Calculations on Ge5Si3 (P3m1) with LAK (remark: doubtful: it includes the strain energy of another functional's geometry) yield a formation energy of 0.04 eV per atom. With PBE, we obtain for Zr3Zn (Pmm2) a formation energy of -0.03 eV per atom. Calculations on YSiGeNbSe8 (I-4m2) with RPBE (remark: doubtful: it includes the strain energy of another functional's geometry) yield a formation energy of -0.48 eV per atom. As measured, CaCu2Ge2 (I4/mmm) has a = 4.14, c = 10.23 Å. Calculations on CaCu2Ge2 (I4/mmm) with PBEsol yield a density of 6.122 g/cm³, a mean distance to the nearest neighbour of 2.565 Å, a lattice constant a of 4.098 Å, a lattice constant c of 10.09 Å and a mean distance from the Ge site to its 5 nearest neighbours of 2.430 Å.